Al2AsSb (space group P-4m2), at 3 GPa by GGA-PBEsol => a-axis length 4.128 angstrom, c lattice constant 5.839 angstrom, mass per unit volume 4.182 g/cm³, average nearest-neighbor distance 2.496 angstrom, min. Al–1NN distance 2.463 angstrom, longest center-to-vertex distance in the Al coordination polyhedron 2.597 angstrom
AlB2-type hafnium diboride (space group P6/mmm) by GGA-PBEsol => a-axis length 3.128 angstrom, c lattice constant 3.446 angstrom, mass per unit volume 11.38 g/cm³, average nearest-neighbor distance 2.036 angstrom, average bond length from Hf to its 12 closest atoms 2.496 angstrom; vs measured: a = 3.14, c = 3.48 Å (powder), density 11.01 g/cm³